formula; space group; case; expt.; functional; remark; result
LuCuO₂; P6₃/mmc, No. 194; -; -; MACE-MPA-0 (machine-learned potential); without LO-TO splitting; highest zone-center phonon frequency 691 cm-1
6H-ZnS; P63mc; -; ZnS (hexagonal (C6v)): electron mass = 0.28 m_e (single crystal); DFT (LDA); -; mean electron effective mass 0.16 m_e
Ca₂Ir₂Al; Immm, No. 71; uniaxially strained by -0.75% along [001]; -; SCAN+rVV10; -; density of states within about 0.2 eV of the Fermi level 0.429 states/eV per atom
MnNbS₄; P2/m, No. 10; -; -; DFT (LDA); doubtful: it relaxed to a cell whose proportions differ from the given one's by over 8%; volume 17 Å³/atom
CO₂ (carbon dioxide); Pa-3, No. 205; at 2 gigapascals; -; r2SCAN+D3(BJ); doubtful: two programs disagree under rVV10; hole mass (harmonic mean over directions) 3.653 m_e
SrFe₂Se₄; I4/m, No. 87; -; -; DFT (r2SCAN); -; computed band gap 0.0 eV
stannite-type copper cadmium tin selenide; -; uniaxially strained by -2% along [100]; -; DFT (r2SCAN); -; "energy relative to the unstrained cell 1.081 meV/atom; uniaxial stress, positive in tension -0.685 GPa"
Cs₂LuScS₄; R-3m, No. 166; -; -; SevenNet-0 (machine-learned potential); without LO-TO splitting; highest zone-center phonon frequency 299 cm-1
TiNiGe; P-62m, No. 189; at 5 gigapascals; -; N12; -; volume 13 Å³/atom
TiS (titanium monosulfide); P-6m2, No. 187; at 16 gigapascals; "TiS (P-6m2) at ambient pressure: a = 3.287, c = 3.21 Å (powder); TiS (rhombohedral, high temperature form) at ambient pressure: density = 4.5 g/cm³"; DFT (r2SCAN); -; "lattice constant a 3.155 Å; lattice constant c 3.152 Å; density 4.886 g/cm³; mean distance to the nearest neighbour 2.408 Å; shortest distance from S to its first shell of neighbours 2.408 Å; longest distance from S to its first shell of neighbours 2.408 Å"
Nb₈Co₄SnSb₃; Cm, No. 8; (100) biaxial strain, ε = -3.6%; -; DFT (r2SCAN); -; "lattice constant a 11.11 Å; lattice constant b 7.116 Å; lattice constant c 7.555 Å; density 8.893 g/cm³; mean distance to the nearest neighbour 2.486 Å; shortest distance from Sb to its first shell of neighbours 2.444 Å"
Ag6Cu; R-3; -; -; MACE-MPA-0 (machine-learned potential); without LO-TO splitting; highest zone-center phonon frequency 149 cm-1
Ba₂AgSbO₆; I4/m, No. 87; uniaxially strained by +2.4% along [001]; -; revTPSS; doubtful; hole mass (harmonic mean over directions) 2.116 m_e
Co₅Cu₃; R-3m, No. 166; (0001) biaxial strain, ε = +0.75%; -; DFT (PBEsol); -; computed band gap 0.0 eV
C₁₆H₈Te₃; P2₁2₁2₁, No. 19; -; -; vdW-DF-cx; doubtful: it includes the strain energy of another functional's geometry; formation energy 0.3 eV/atom
Pb₄CdSeTe₄; I4/mmm, No. 139; -; -; WC; -; volume 32 Å³/atom